Calculated properties

Al1 Ta5 (Cmmm, No. 65), +1.5% uniaxial strain along [010] | r2SCAN | cell volume per atom: 18 Å^3/atom
ordered Cs2SeTe0.5S1.5 (Cc, No. 9), P1 order with 62% unlike pairs | PET-MAD-S 1.6 (machine-learned potential) | cell volume per atom: 38 Å^3/atom
PbSe2 (lead diselenide) (Fm-3m, No. 225) | MACE-MPA-0 (machine-learned potential) | cell volume per atom: 28 Å^3/atom
rock-salt scandium mononitride, +1% biaxial strain in the (001) plane | PBEsol | cell volume per atom: 11 Å^3/atom [expt.: unstrained ScN (Fm-3m): volume = 11.46 Å³/atom (diffraction)]
As4 B3 In3 Sb2 (P3m1, No. 156) | AM05 | cell volume per atom: 22 Å^3/atom
Cu4Cd2Ge2SeSTe6 (Cm) | PET-MAD-S 1.6+D3(BJ) (machine-learned potential) | cell volume per atom: 26 Å^3/atom
Pd1 Pt1 Ru6 (Fm-3m, No. 225) | PBEsol | cell volume per atom: 14 Å^3/atom
C1 Hf3 Ni1 (Cmcm, No. 63) | HSE06 | cell volume per atom: 16 Å^3/atom
Pb2SiO4 (Pnma), at 5 GPa | PBEsol | cell volume per atom: 14 Å^3/atom [expt.: Pb2SiO4 (C2) at ambient pressure: volume = 16.01 Å³/atom (diffraction)]
Ag1 As2 Cu1 O4 (P1, No. 1) | r2SCAN | cell volume per atom: 16 Å^3/atom
TiAl2 (Cmmm) | CHGNet 0.3.0 (machine-learned potential) | cell volume per atom: 16 Å^3/atom [expt.: volume = 16.09 Å³/atom (diffraction)]
ordered Sr0.5Ca0.5O (P-3m1, No. 164) | rigid-ion Morse (force field) | cell volume per atom: 15 Å^3/atom